First-principles data

Within PET-OMAD-S (machine-learned potential), SnGeC4 (space group Cm) is found to have a heat of formation of 0.8 eV atom⁻¹.

Within r2SCAN, La2Pt8P (space group #38) is found to have a longest P–X distance (X = first-shell neighbor) of 2.442 angstrom.

Within r2SCAN+rVV10, ordered Zr0.5Ti0.5S0.5Se1.5 (space group #6) (+0.5% uniaxial deformation along [001]) is found to have a mean atomic volume of 23 Å^3/atom.

rock-salt indium(III) antimonide (at 1 GPa) was studied in LDA, where its mean atomic volume equals 26 Å^3/atom. Experiment gives InSb (F-43m) at ambient pressure a volume of 34.12 Å³/atom (diffraction).

Within r2SCAN, NbWRuNi5 (space group #25) (-1% isotropic strain within the (001) plane) is found to have an electronic DOS in a window of about ±0.2 eV centered on the Fermi energy of 1.198 states/eV per atom, an E_strained − E_unstrained of 2.347 meV per atom and an average in-plane stress (tensile positive) of -2.949 GPa.

Within HSE06, Pt4In (space group #74) is found to have a heat of formation of -0.4 eV atom⁻¹.

Fe2AlSi (space group #123) was studied in r2SCAN, where its calculated energy gap equals 0.0 eV.

Within SevenNet-0 (machine-learned potential), Fe7Ni9 (space group #139) (remark: not the ground state; doubtful: it relaxed to a cell whose proportions differ from the given one's by over 8%) is found to have an arithmetic mean of the Voigt and Reuss shear moduli of 49.77 GPa, a Young's modulus (Voigt–Reuss–Hill average) of 133.8 GPa, a single-crystal elastic constant C11 of 168.7 GPa, a single-crystal elastic constant C12 of 129.7 GPa, a single-crystal elastic constant C13 of 119.0 GPa and a single-crystal elastic constant C33 of 215.7 GPa.